DFT results

Within LDA, LuIrAl in P-62m is found to have a mean atomic volume of 17 Å^3/atom. PrCuAl3 in #107 was studied in PET-OMat-S (machine-learned potential), where its mean atomic volume equals 19 Å^3/atom. Within PET-MAD-S 1.6 (machine-learned potential), Cu2ZnGeSe4 in #40 is found to have a mean atomic volume of 22 Å^3/atom. In the lab, Cu2ZnGeSe4 (I-42m) shows a volume of 21.73 Å³/atom (diffraction). Within PBEsol, In3AlP2Sb2 in Fmm2 is found to have a mean atomic volume of 28 Å^3/atom. Within PBEsol, Ni3AgCu2Sn2 in R3m is found to have a mean atomic volume of 14 Å^3/atom. Within rVV10, TiSnTaTe6 in #156 is found to have a mean atomic volume of 30 Å^3/atom. Ne in #225 was studied in HSE06+D3 (remark: doubtful: two programs disagree under rVV10), where its mean atomic volume equals 18 Å^3/atom. LiInGeS4 in #82 was studied in GAM, where its mean atomic volume equals 25 Å^3/atom. Within PET-OMAD-S (machine-learned potential), Mo2Ga2C in #194 is found to have a mean atomic volume of 14 Å^3/atom. Ag3Pd2Sn in #5 (under 2.5 GPa) was studied in HSE06, where its mean atomic volume equals 17 Å^3/atom. rock-salt InAs in Fm-3m (at 3 GPa) was studied in r2SCAN, where its mean atomic volume equals 22 Å^3/atom. As measured, InAs (F-43m) at ambient pressure has a volume of 27.79 Å³/atom (diffraction). Within PBEsol, MnFe6Pt in #25 is found to have a mean atomic volume of 12 Å^3/atom. Within PET-OMAD-S (machine-learned potential), NaO3I in R3m is found to have a mean atomic volume of 17 Å^3/atom. Experimentally, NaO3I (Pna21) has a volume of 14.94 Å³/atom (diffraction). Within PET-MAD-S 1.6 (machine-learned potential), YSc4AlN6 in #10 is found to have a mean atomic volume of 11 Å^3/atom. C4H5F3O3 in P-1 (at 3 GPa) was studied in HSE06+D3, where its mean atomic volume equals 8 Å^3/atom. In the lab, C4H5F3O3 (P-1) at ambient pressure shows a volume of 9.98 Å³/atom (100 K, diffraction). Y4Au2InGa in #166 was studied in r2SCAN, where its mean atomic volume equals 24 Å^3/atom. SnSHCl in R3m was studied in rVV10, where its mean atomic volume equals 18 Å^3/atom. Within r2SCAN+D4, C9H5N in #2 (under 1 GPa) is found to have a mean atomic volume of 10 Å^3/atom. Measurements on C9H5N (P-1) at ambient pressure find a volume of 11.57 Å³/atom (173 K, diffraction). Within PBEsol, LuAlTa2N4O2 in #42 is found to have a mean atomic volume of 12 Å^3/atom. Within LDA, NbIrCu4 in #216 is found to have a mean atomic volume of 12 Å^3/atom. Within PBEsol, MoPd7 in #187 is found to have a mean atomic volume of 15 Å^3/atom. Y2Zn2In in #127 was studied in HSEsol, where its mean atomic volume equals 22 Å^3/atom. Ag5Au3 in #38 was studied in PET-OMat-S (machine-learned potential), where its mean atomic volume equals 18 Å^3/atom. SrCu2SiTe4 in #23 was studied in MACE-MPA-0 (machine-learned potential), where its mean atomic volume equals 29 Å^3/atom.